{"compound": "Y8Rh5O12H4Se4S4", "space_group": "P2/m, monoclinic", "method": "r2SCAN+D4", "ρ_calc [g cm⁻³]": 5.79, "formation energy with respect to competing phases [meV atom⁻¹]": 81, "electronic DOS g(EF) [per eV per atom]": 0.09}
{"compound": "Al6Co8Sr2NaGe2", "space_group": "P4/mmm, tetragonal", "system": "(001)-oriented surface", "method": "r2SCAN", "surface energy [J m⁻²]": 0.24}
{"compound": "Ga2W", "space_group": "Cmcm, orthorhombic", "method": "r2SCAN", "volume per atom [A^3/atom]": 15.1}
{"compound": "AlGa7Li5NaSb2Te12", "space_group": "P1, triclinic", "method": "r2SCAN", "volume per atom [A^3/atom]": 30.3}
{"compound": "CoZr3Si3", "space_group": "Pnma, orthorhombic", "method": "r2SCAN", "ρ_calc [g cm⁻³]": 6.04, "formation energy with respect to competing phases [meV atom⁻¹]": 59, "cohesive energy Ec [eV atom⁻¹]": 5.98, "electronic DOS g(EF) [per eV per atom]": 0.58}
{"compound": "BeIrSr2", "space_group": "R3m, rhombohedral", "system": "(0001)-oriented surface", "method": "r2SCAN+rVV10", "surface energy [J m⁻²]": 0.37}
{"compound": "Nb2Cu2TlRb3O2Te6", "space_group": "P21, monoclinic", "method": "r2SCAN", "shear modulus of elasticity [GPa]": 7, "elastic modulus (E) [GPa]": 18}
{"compound": "CaHf3N4", "space_group": "Cmmm", "method": "PBEsol", "total magnetic moment per atom [μB/atom]": 0.00}
{"compound": "Sn8CuSr7O24", "space_group": "P4mm, tetragonal", "method": "r2SCANh", "remark": "the magnetic order is undecided", "largest atom-resolved magnetic moment [μB]": 0.68, "magnetization [T]": 0.02, "energy of the lowest non-ferromagnetic order relative to the ferromagnetic state [meV per magnetic atom]": 0.0}
{"compound": "CoSbSe", "space_group": "Pmn21, orthorhombic", "method": "r2SCAN+rVV10", "volume per atom [A^3/atom]": 18.3}
{"compound": "TaAlN2", "space_group": "P63mc, hexagonal", "method": "DD-RSH-CAM with spin-orbit coupling", "calculated bandgap difference (lowest direct − fundamental, DD-RSH-CAM) [eV]": 0.29}
{"compound": "KAgCO3", "space_group": "Ibca", "method": "r2SCAN", "remark": "no self-trapped carrier was found", "energy gain upon hole self-trapping [eV]": 0.00}
{"compound": "Ta3WNi2", "space_group": "Fmm2", "method": "r2SCAN", "volume per atom [A^3/atom]": 15.1}
{"compound": "VTa2Li3O6", "space_group": "Cmcm, orthorhombic", "method": "r2SCAN", "K0 [GPa]": 172}
{"compound": "Nd8PoO31As7F", "space_group": "P1, triclinic", "method": "r2SCAN", "ρ_calc [g cm⁻³]": 6.05}
{"compound": "VGaO4", "space_group": "C2/m, monoclinic", "method": "PBEsol", "calculated minimum vertical gap between the valence and conduction bands [eV]": 2.31}
{"compound": "Ga16Zn5Si3As24", "space_group": "P2, monoclinic", "method": "r2SCAN", "volume per atom [A^3/atom]": 22.4}
{"compound": "monoclinic TiBa2O4", "method": "PBEsol", "volume per atom [A^3/atom]": 17.3, "experiment": "volume 17.61 Å³/atom (diffraction)"}
{"compound": "PtZn3", "space_group": "Cm", "method": "r2SCAN", "ρ_calc [g cm⁻³]": 11.31, "formation energy with respect to competing phases [meV atom⁻¹]": 13, "cohesive energy Ec [eV atom⁻¹]": 2.95, "electronic DOS g(EF) [per eV per atom]": 0.27}
{"compound": "LaGa4Ge2", "space_group": "C2", "system": "(021) surface", "method": "r2SCAN", "surface energy [J m⁻²]": 0.56}
{"compound": "Al4SiC4", "space_group": "Pnnm, orthorhombic", "system": "(100)-oriented surface", "method": "r2SCAN", "surface energy [J m⁻²]": 1.96}
{"compound": "TiSrN2", "space_group": "P4/nmm, tetragonal", "method": "r2SCAN", "total magnetic moment per atom [μB/atom]": 0.00}
{"compound": "TaO5P", "space_group": "Pnma, orthorhombic", "method": "an optimally tuned hybrid with spin-orbit coupling", "calculated bandgap [eV]": 5.55}
{"compound": "V4Ti2Ge3C4", "space_group": "P-6m2, hexagonal", "method": "r2SCAN", "largest atom-resolved magnetic moment [μB]": 0.43, "magnetization [T]": 0.00, "magnitude of the spin polarization at the Fermi level [%]": 0.00}